First-principles data

At the DFT (r2SCAN) level, monoclinic AlInAsSb [Pm] (+2.25% uniaxial strain along [100]) shows a volume of 29.1 Å³ per atom.

At the DFT-PBEsol level, a 2D form of Bi₂S₃ (+1.2% biaxial strain in its plane) shows an energy relative to the unstrained cell of 2.147 meV/atom and a mean in-plane stress, positive in tension of 1.092 N/m.

At the PBE+U level, orthorhombic CrCuSr₄O₆ [Cmcm] shows an energy of formation of -2.51 eV per atom.

In the lab, Sb (R-3m) shows a volume of 29.99 Å³/atom (78 K, diffraction). At the PBE+D3(BJ) level, rhombohedral Sb [R3̄m] shows a volume of 29.6 Å³ per atom.